Co7Cu3 (Amm2), -2% uniaxial strain along [010] by DFT (PBEsol) -> theoretical bandgap energy 0.00 eV
Nb-Zr-Re compound Nb2ZrRe (P2/m) by MACE-MPA-0 (machine-learned potential) (remark: without LO-TO splitting) -> maximum zone-center phonon frequency (no LO-TO splitting) 217 cm⁻¹
rhombohedral barium titanium oxide (R3m), biaxially strained by -0.8% in the (0001) plane by optB86b-vdW+U (remark: doubtful) -> atomic volume 12.9 Å³/atom [experimental value: unstrained BaTiO3 (R3m): volume = 12.83 Å³/atom (diffraction)]
magnesium zinc oxide Mg5ZnO6 (C2/m), biaxially strained by -1% in the (001) plane by DFT (PBE) -> lattice parameter a 9.894 Å, cell length b 2.986 Å, lattice parameter c 8.564 Å, mass per unit volume 4.099 g cm⁻³, mean nearest-neighbour distance 2.106 Å, distance from oxygen to the closest atom in its first coordination shell 2.095 Å
Ba2RuTaO6 (P4/mmm) by LAK -> mean density of states in a window of roughly ±0.2 eV centred on E_F 0.198 states/eV per atom, spin polarization around the Fermi energy -85.78 %, largest atomic spin magnetic moment 0.791 μB
Ni4SiGe3 (P2_1/m), biaxially strained by -0.8% in the (010) plane by DFT (LDA) -> lattice parameter a 5.204 Å, cell length b 3.406 Å, lattice parameter c 11.21 Å, mass per unit volume 8.038 g cm⁻³, mean nearest-neighbour distance 2.285 Å, distance from nickel to the closest atom in its first coordination shell 2.249 Å
TaTi2PdSi4 (Pmmm), at 20 GPa by DFT (PBE) -> theoretical bandgap energy 0.00 eV
magnesium copper oxide Mg3Cu5O8 (Pm) by SevenNet-0 (machine-learned potential) -> formation energy -1.26 eV/atom
SnCdO2 (P4mm) by rev-vdW-DF2 -> atomic volume 18.4 Å³/atom
WMo (Cmme), -1.5% biaxial strain in the (001) plane by EAM (force field) -> atomic volume 15.5 Å³/atom
ruthenium cobalt nickel silicide RuCo2Ni2Si10 (R-3m), biaxially strained by -2% in the (0001) plane by DFT (PBE) -> mean density of states in a window of roughly ±0.4 eV centred on E_F 0.244 states/eV per atom
InAlPAs (R3m) by PET-OMat-S (machine-learned potential) -> min. optical phonon freq. at Γ (imag. as negative) 67.12 cm⁻¹
quartz-type germanium oxide, uniaxially strained by +0.75% along [1-100] by rigid-ion Morse (force field) -> atomic volume 16.8 Å³/atom [experimental value: unstrained GeO2 (P3221): volume = 13.53 Å³/atom (diffraction)]
gallium aluminum antimonide Ga4AlSb5 (R3m) by PET-MAD-S 1.6 (machine-learned potential) -> min. optical phonon freq. at Γ (imag. as negative) 32.78 cm⁻¹
AlIn4P2As3 (I-4m2) by PET-OMat-S (machine-learned potential) -> formation energy -0.27 eV/atom
hafnium zirconate (HfZrO4) (Cmmm) by DFT (PBEsol) -> theoretical lowest direct band-gap energy E_dir 3.614 eV